DFT results

Calculations on PaYSe₄ in P2/c with r2SCAN+rVV10 yield a theoretical band gap of 1.46 eV. With GGA-PBE, we obtain for strontium disilicide in P3̄m1 a net magnetic moment of 0.00 μB/atom. Calculations on WRuCsO₆ in Imma with r2SCAN meta-GGA yield a net magnetic moment of 0.00 μB/atom. With r2SCAN meta-GGA, we obtain for rhombohedral cesium germanium tribromide in R3m a density of 4.03 g/cm³ and a cohesive energy of 2.95 eV/atom. With r2SCAN+rVV10, we obtain for BaZnS2 in P3m1 a density of 4.20 g/cm³, an energy above competing phases of 290 meV/atom and a cohesive energy of 3.95 eV/atom. Calculations on CuKC₂ in P4₂/mmc with r2SCAN meta-GGA yield a formation energy of 0.23 eV/atom. With r2SCAN meta-GGA, we obtain for AlBeMn₄V₂ in P4/nmm a density of 5.72 g/cm³, an energy above competing phases of 45 meV/atom, a cohesive energy of 3.95 eV/atom and a states at Fermi level of 0.51 per eV per atom. With PBE+U, we obtain for Fe₄O₅ in Cmcm a formation energy of -1.53 eV/atom. Calculations on NaLa2BiO6 in P21/c with r2SCAN meta-GGA yield a theoretical band gap of 2.92 eV. With r2SCAN meta-GGA, we obtain for double perovskite RhZnLa₂O₆ a volume of 12.5 Å³/atom. Measurements on RhZnLa2O6 (P21/c) find a volume of 12.50 Å³/atom (diffraction). Calculations on Mg2NbN3 in Cmc21 with r2SCAN meta-GGA yield a shear modulus of 52 GPa and a Young's modulus of 138 GPa. With HSE06 hybrid DFT, we obtain for Sn₃Bi₂Br₆ in R3̄m a theoretical least direct gap of 0.25 eV. With r2SCAN meta-GGA, we obtain for CdCa₅Si₂ in I4/mcm a density of 2.64 g/cm³, an energy above competing phases of 29 meV/atom, a cohesive energy of 3.08 eV/atom and a states at Fermi level of 0.59 per eV per atom. With r2SCAN meta-GGA, we obtain for CrGa4 in Im-3m a shear modulus of 74 GPa and a Young's modulus of 178 GPa. Calculations on VPt in Pm-3m with GGA-PBE yield a formation energy of -0.23 eV/atom. With GGA-PBE, we obtain for NaFeO2 in I-42d a net magnetic moment of 0.00 μB/atom. When NaFeO2 (R-3m) is measured, the saturation moment per atom is 1.25 μB (in a saturating field, pulsed-field magnetization to 25 T). Calculations on CuPbO₂ in Imma with HSE06 hybrid DFT yield a formation energy of -0.84 eV/atom. With rev-vdW-DF2, we obtain for SiH3(OH) in Cc a net magnetic moment of 0.00 μB/atom. Calculations on PaCu₃Te₄ in P4̄3m with r2SCAN meta-GGA yield a net magnetic moment of 0.00 μB/atom. Calculations on SiAsH in R3 with evGW0 yield a theoretical band gap of 3.45 eV. Calculations on ScNiSi in Pnma with r2SCAN meta-GGA yield a bulk modulus of 143 GPa, a shear modulus of 79 GPa and a Young's modulus of 199 GPa. With HSE06 hybrid DFT, we obtain for PbCaSr in P6̄2m a theoretical band gap of 0.14 eV. With GGA-PBE, we obtain for TaNb3 in Fm-3m a net magnetic moment of 0.00 μB/atom. Calculations on Si₂H₃F₅ in R3m with r2SCAN+D4 yield a net magnetic moment of 0.00 μB/atom.